First-principles data

Formula & Symmetry & Case & observed & Functional & Remark & Result \\
\hline
Ga4BP5 & No. 160 & - & - & PET-OMat-S (machine-learned potential) & without LO-TO splitting & ω_max(Γ) 708 1/cm \\
GaB5P6 & No. 156 & -3% biaxial strain in the (10-10) plane & - & hybrid DFT (HSE06) & - & calculated band gap Eg 0.00 eV \\
Si2GeC3 & No. 8 & - & - & rSCAN & - & calculated smallest direct gap 2.011 eV \\
Cu2ZnSi2 & No. 12 & on the lattice of Ag2ZnSi2 & - & hybrid DFT (HSE06) & - & calculated band gap Eg 0.00 eV \\
USiS & No. 129 & +1.6% biaxial strain in the (001) plane & - & DFT-PBEsol & - & total magnetic moment per atom 0.58 Bohr magnetons per atom \\
TiPdGe & No. 62 & - & TiPdGe (P-62m): volume 15.52 Å³/atom (293 K, diffraction) & DFT-PBEsol & - & mean atomic volume 15.2 Å3/atom \\
scheelite-type NaO4I & I41/a & +1% biaxial strain in the (001) plane & unstrained NaO4I (I41/a): volume 14.18 Å³/atom (diffraction) & DFT-PBEsol & - & mean atomic volume 14.1 Å3/atom \\
LaMn2Sn2 & I4/mmm & - & - & MACE-MPA-0 (machine-learned potential) & not the ground state & single-crystal elastic constant C44 38.91 GPa; Hill-averaged Poisson ratio 0.297; polycrystalline longitudinal elastic wave velocity vl 3.957 km/s; transverse elastic wave velocity in the polycrystal 2.127 km/s; Debye temperature ΘD from the average sound velocity 248.3 K \\
Au2CO3 & No. 11 & - & - & rev-vdW-DF2 & - & unit-cell edge length a 3.045 Å; b lattice parameter 9.383 Å; c-axis length 5.731 Å; mass per unit volume 9.299 g cm⁻³; average nearest-neighbor distance 1.569 Å; conventional-cell β 98.09 degrees \\
Ba2IrPtS6 & No. 225 & - & - & DFT (r2SCAN) & - & mean atomic volume 22.2 Å3/atom \\
MgScCuZn & No. 129 & - & - & DFT-PBEsol & doubtful & relative energy E_rel (reference: F-43m ordering) 50.00 meV/atom \\
Ti5CuNi2 & No. 131 & - & - & EAM (force field) & - & Hill shear modulus 32.39 GPa; Young's modulus (Voigt–Reuss–Hill average) 88.85 GPa; ω_max(Γ) of the simulation cell 355.2 1/cm; relative energy E_rel (reference: I4/mmm ordering) -0.810 meV/atom; Hill-averaged Poisson ratio 0.372; polycrystalline longitudinal elastic wave velocity vl 5.275 km/s \\
TiAsS4 & No. 10 & - & - & HSE06+D3(BJ) & - & near-Fermi-level density of states (DOS, window half-width ≈ 0.2 eV) 0.220 states/eV per atom \\
CaMg3La2Ir4 & No. 21 & - & - & MACE-MPA-0 (machine-learned potential) & - & lowest optical phonon frequency at Γ (imaginary shown as negative) 50.10 1/cm \\
ZrNb3Os & No. 160 & - & - & DFT (r2SCAN) & - & mean atomic volume 17.6 Å3/atom \\
MgB2GeO6 & R-3 & at 8 GPa & - & r2SCAN+rVV10 & - & median of the optical transition energies 13.33 eV \\